{"compound": "GdPd", "space_group": "Cmcm", "method": "r2SCAN meta-GGA", "atomic volume [Å³ per atom]": 23.1, "experiment": "volume 22.41 Å³/atom (diffraction)"}
{"compound": "Ru2Si3", "space_group": "#60", "method": "HSE06 hybrid DFT", "atomic volume [Å³ per atom]": 13.5, "experiment": "volume 13.45 Å³/atom (diffraction)"}
{"compound": "cubic Dy2O3", "method": "vdW-DF-cx", "formation enthalpy [eV per atom]": -3.71, "experiment": "formation enthalpy -445.2 kcal/mol (298 K)"}
{"compound": "rhombohedral S", "space_group": "R-3", "method": "LAK", "atomic volume [Å³ per atom]": 25.1, "experiment": "volume 23.56 Å³/atom (183 K, diffraction)"}
{"compound": "Na2Ti2As2O", "space_group": "#139", "method": "RPBE", "Ti spin moment [Bohr magnetons]": 0.37}
{"compound": "alpha-BeH2", "space_group": "Ibam", "method": "r2SCAN meta-GGA", "formation enthalpy [eV per atom]": -0.09, "experiment": "BeH2 (phase not stated): formation enthalpy -4.6 kcal/mol (298.15 K)"}
{"compound": "honeycomb Na2IrO3", "method": "BLYP", "Ir spin moment [Bohr magnetons]": 0.45, "experiment": "ordered moment 0.22 μB (for Ir, at a low temperature, by neutron diffraction, on a single crystal)"}
{"compound": "calcite (CaCO3)", "method": "PBE+D3", "static εr": 8.7, "experiment": "static permittivity 8.2 (293 K)"}
{"compound": "Cs3Cu2I5", "space_group": "#62", "system": "based on the r²SCAN-rVV10 crystal structure", "method": "HISS", "theoretical lowest direct bandgap [eV]": 4.33, "experiment": "optical gap 4.25 eV (as the lowest-energy peak, at 10 K, by photoluminescence excitation spectroscopy, on a single crystal)"}
{"compound": "Nd3Ga3Ge2O10S3", "space_group": "#190", "method": "revPBE", "formation enthalpy [eV per atom]": -1.98}
{"compound": "3R-CuGaO2", "method": "revTPSS", "atomic volume [Å³ per atom]": 11.1, "experiment": "volume 11.32 Å³/atom (diffraction)"}
{"compound": "K2B4O7", "space_group": "#2", "method": "PBE+D3", "lattice constant a [Å]": 6.501, "unit-cell parameter b [Å]": 9.650, "lattice constant c [Å]": 10.445, "lattice angle α [deg]": 89.43, "angle between the a and c axes [deg]": 77.25, "γ [deg]": 78.85}